{"formula": "PdNi", "sg": "R3̄m", "xc": "PBEsol", "a-axis lattice constant [Å]": 2.656, "c [Å]": 12.52, "mass density [g/cm³]": 10.76, "nearest-neighbor distance averaged over all atoms [Å]": 2.589, "shortest Pd–neighbor distance in the first coordination shell [Å]": 2.589, "maximum distance from Pd to its first-shell neighbors [Å]": 2.656}
{"formula": "ordered In₀.₅Ga₀.₅S", "sg": "P6̄m2", "xc": "PBE+D3(BJ)", "a-axis lattice constant [Å]": 3.729, "c [Å]": 15.79, "mass density [g/cm³]": 4.344, "nearest-neighbor distance averaged over all atoms [Å]": 2.441}
{"formula": "Ni6GeSi", "sg": "P4/mmm", "case": "-2% uniaxial strain along [001]", "xc": "PBE", "a-axis lattice constant [Å]": 3.569, "c [Å]": 6.945, "mass density [g/cm³]": 8.503, "nearest-neighbor distance averaged over all atoms [Å]": 2.472, "shortest Si–neighbor distance in the first coordination shell [Å]": 2.455, "maximum distance from Si to its first-shell neighbors [Å]": 2.523}
{"formula": "NaSbSTe", "sg": "Pmm2", "xc": "rVV10", "a-axis lattice constant [Å]": 4.314, "unit cell dimension b [Å]": 5.773, "c [Å]": 13.28, "mass density [g/cm³]": 4.586, "nearest-neighbor distance averaged over all atoms [Å]": 2.836}
{"formula": "A15 Nb3Pt", "sg": "Pm-3n", "xc": "PBEsol", "a-axis lattice constant [Å]": 5.127, "mass density [g/cm³]": 11.68, "nearest-neighbor distance averaged over all atoms [Å]": 2.639, "shortest Nb–neighbor distance in the first coordination shell [Å]": 2.563, "maximum distance from Nb to its first-shell neighbors [Å]": 3.139, "expt.": "a = 5.159 Å (W3O type (cP8), polycrystal, X-ray diffraction), density = 11.5 g/cm³"}
{"formula": "rock-salt zirconium mononitride", "sg": "Fm3̄m", "case": "+3% uniaxial strain along [111]", "xc": "PBEsol", "a-axis lattice constant [Å]": 4.572, "mass density [g/cm³]": 7.322, "nearest-neighbor distance averaged over all atoms [Å]": 2.286, "shortest N–neighbor distance in the first coordination shell [Å]": 2.286, "maximum distance from N to its first-shell neighbors [Å]": 2.286, "mean lateral strain ε_lat [%]": -0.854, "expt.": "unstrained ZrN (cubic, Fm-3m): density = 7.09 g/cm³ (298 K); unstrained ZrN (fcc, Fm-3m): a = 4.6 Å"}
{"formula": "PtMn", "sg": "P4/mmm", "xc": "PBEsol", "remark": "doubtful: the run may have ended in a false, metastable or unconverged electronic or spin state", "a-axis lattice constant [Å]": 2.742, "c [Å]": 3.696, "mass density [g/cm³]": 14.94, "nearest-neighbor distance averaged over all atoms [Å]": 2.679, "shortest Mn–neighbor distance in the first coordination shell [Å]": 2.679, "maximum distance from Mn to its first-shell neighbors [Å]": 2.742, "expt.": "a = 2.827, c = 3.669 Å (diffraction)"}
{"formula": "Ba₂MnInF₉", "sg": "P2₁", "xc": "PBE+U", "a-axis lattice constant [Å]": 6.079, "unit cell dimension b [Å]": 7.925, "c [Å]": 9.196, "angle between the a and c axes of the conventional cell [°]": 93.30}
{"formula": "LiAgCl₂", "sg": "R3̄m", "case": "-1% uniaxial strain along [0001]", "xc": "r2SCAN", "a-axis lattice constant [Å]": 3.765, "c [Å]": 18.75, "mass density [g/cm³]": 4.019, "nearest-neighbor distance averaged over all atoms [Å]": 2.637, "shortest Ag–neighbor distance in the first coordination shell [Å]": 2.764, "maximum distance from Ag to its first-shell neighbors [Å]": 2.764}
{"formula": "Hf₂Ta₅C₇", "sg": "I4/mmm", "xc": "PBE", "a-axis lattice constant [Å]": 3.200, "c [Å]": 31.59, "mass density [g/cm³]": 13.82, "nearest-neighbor distance averaged over all atoms [Å]": 2.244, "shortest Hf–neighbor distance in the first coordination shell [Å]": 2.263, "maximum distance from Hf to its first-shell neighbors [Å]": 2.289}
{"formula": "In₂YAlN₄", "sg": "P3m1", "xc": "PBE", "a-axis lattice constant [Å]": 3.527, "c [Å]": 11.30, "mass density [g/cm³]": 5.476, "nearest-neighbor distance averaged over all atoms [Å]": 2.084, "shortest In–neighbor distance in the first coordination shell [Å]": 2.161, "maximum distance from In to its first-shell neighbors [Å]": 2.216}
{"formula": "Cs₂AgGaCl₆", "sg": "Fm3̄m", "xc": "PBEsol", "a-axis lattice constant [Å]": 10.14, "mass density [g/cm³]": 4.176, "nearest-neighbor distance averaged over all atoms [Å]": 2.664}
{"formula": "Sr₂Ni₂O₅", "sg": "Pbam", "xc": "PBE+U", "a-axis lattice constant [Å]": 5.538, "unit cell dimension b [Å]": 10.83, "c [Å]": 3.860}
{"formula": "PdNiGeSi", "sg": "Pm", "case": "+4.5% biaxial strain in the (001) plane", "xc": "PBE", "a-axis lattice constant [Å]": 5.916, "unit cell dimension b [Å]": 3.502, "c [Å]": 5.789, "mass density [g/cm³]": 7.361, "nearest-neighbor distance averaged over all atoms [Å]": 2.399, "shortest Ge–neighbor distance in the first coordination shell [Å]": 2.448}
{"formula": "manganous pyrophosphate (Mn₂P₂O₇)", "sg": "P2₁/c", "case": "+0.8% biaxial strain in the (001) plane", "xc": "LDA", "remark": "not the ground state", "a-axis lattice constant [Å]": 4.540, "unit cell dimension b [Å]": 10.20, "c [Å]": 5.247, "mass density [g/cm³]": 3.911, "nearest-neighbor distance averaged over all atoms [Å]": 1.633, "shortest Mn–neighbor distance in the first coordination shell [Å]": 2.084, "expt.": "unstrained Mn2P2O7 (monoclinic, C2/m): density = 3.71 g/cm³ (298 K)"}
{"formula": "BiNbC₂", "sg": "P6₃mc", "case": "at 0.5 GPa", "xc": "PBE+D3(BJ)", "a-axis lattice constant [Å]": 3.450, "c [Å]": 14.09, "mass density [g/cm³]": 7.451, "nearest-neighbor distance averaged over all atoms [Å]": 2.115, "shortest C–neighbor distance in the first coordination shell [Å]": 2.052, "maximum distance from C to its first-shell neighbors [Å]": 2.299}
{"formula": "ordered Ga₁.₅Al₀.₅O₃", "sg": "R3", "case": "-1% biaxial strain in the (0001) plane", "xc": "PBE", "a-axis lattice constant [Å]": 4.950, "c [Å]": 13.59, "mass density [g/cm³]": 5.736, "nearest-neighbor distance averaged over all atoms [Å]": 1.916, "shortest Al–neighbor distance in the first coordination shell [Å]": 1.888, "maximum distance from Al to its first-shell neighbors [Å]": 1.980}
{"formula": "BaBeTe₂", "sg": "P3m1", "xc": "PBEsol", "a-axis lattice constant [Å]": 4.370, "c [Å]": 8.489, "mass density [g/cm³]": 4.749, "nearest-neighbor distance averaged over all atoms [Å]": 2.663}
{"formula": "SrPbTi₂O₆", "sg": "Pmm2", "xc": "PBE", "a-axis lattice constant [Å]": 3.820, "unit cell dimension b [Å]": 7.680, "c [Å]": 4.736, "mass density [g/cm³]": 5.815, "nearest-neighbor distance averaged over all atoms [Å]": 1.996, "shortest Ti–neighbor distance in the first coordination shell [Å]": 1.758}
{"formula": "CsCdClI₂", "sg": "Pmmm", "case": "+1% biaxial strain in the (010) plane", "xc": "PBE", "a-axis lattice constant [Å]": 4.532, "unit cell dimension b [Å]": 5.244, "c [Å]": 8.341, "mass density [g/cm³]": 4.478, "nearest-neighbor distance averaged over all atoms [Å]": 3.090, "shortest Cs–neighbor distance in the first coordination shell [Å]": 4.044}
{"formula": "Li₂GeTeO₆", "sg": "R3", "case": "+2% biaxial strain in the (0001) plane", "xc": "PBE", "a-axis lattice constant [Å]": 5.162, "c [Å]": 13.09, "mass density [g/cm³]": 5.114, "nearest-neighbor distance averaged over all atoms [Å]": 1.947, "shortest Li–neighbor distance in the first coordination shell [Å]": 2.017, "maximum distance from Li to its first-shell neighbors [Å]": 2.239, "expt.": "unstrained Li2GeTeO6 (R3): a = 4.996, c = 14.335 Å (single crystal, 273 K, single-crystal X-ray diffraction)"}
{"formula": "ordered HfS₁.₂Se₀.₈", "sg": "P3m1", "xc": "PBE+D3(BJ)", "a-axis lattice constant [Å]": 3.650, "c [Å]": 29.39, "mass density [g/cm³]": 6.861, "nearest-neighbor distance averaged over all atoms [Å]": 2.584}
{"formula": "TiNi₃GeSi₃", "sg": "Pm", "case": "+3% biaxial strain in the (001) plane", "xc": "PBE", "a-axis lattice constant [Å]": 5.859, "unit cell dimension b [Å]": 3.137, "c [Å]": 6.034, "mass density [g/cm³]": 5.708, "nearest-neighbor distance averaged over all atoms [Å]": 2.380, "shortest Ge–neighbor distance in the first coordination shell [Å]": 2.374}
{"formula": "ordered Cd₀.₂₅Hg₀.₂₅Zn₀.₅Te", "sg": "R3m", "case": "+0.75% biaxial strain in the (0001) plane", "xc": "PBEsol", "a-axis lattice constant [Å]": 4.475, "c [Å]": 43.48, "mass density [g/cm³]": 6.304, "nearest-neighbor distance averaged over all atoms [Å]": 2.697, "shortest Cd–neighbor distance in the first coordination shell [Å]": 2.782, "maximum distance from Cd to its first-shell neighbors [Å]": 2.807}